Calculated properties

* W3MoS8 (P-6m2), [0001] axis strained uniaxially by +1.2%: B3LYP theoretical band gap 1.90 eV; vs experimental value: Mo0.25W0.75S2 (alloy, P63/mmc): optical gap 1.9 eV (1 layer, reflectance contrast at room temperature)
* trigonal Se (P3221), biaxial ε∥ = -0.8%, (0001) plane: PBEsol+D3 (remark: doubtful: the gap is so narrow that the bands may be crossed or inverted) theoretical band gap 0.11 eV; vs experimental value: unstrained Se (trigonal, P3121): band gap 1.87 eV
* BN (P-6m2): DFT (LDA) theoretical band gap 4.20 eV; vs experimental value: optical gap 6.04 eV (deep-UV cryogenic micro-photoluminescence of the exciton)
* W2MoGeSi5 (Cm), +0.75% biaxial strain in the (001) plane: DFT-PBE theoretical band gap 0.00 eV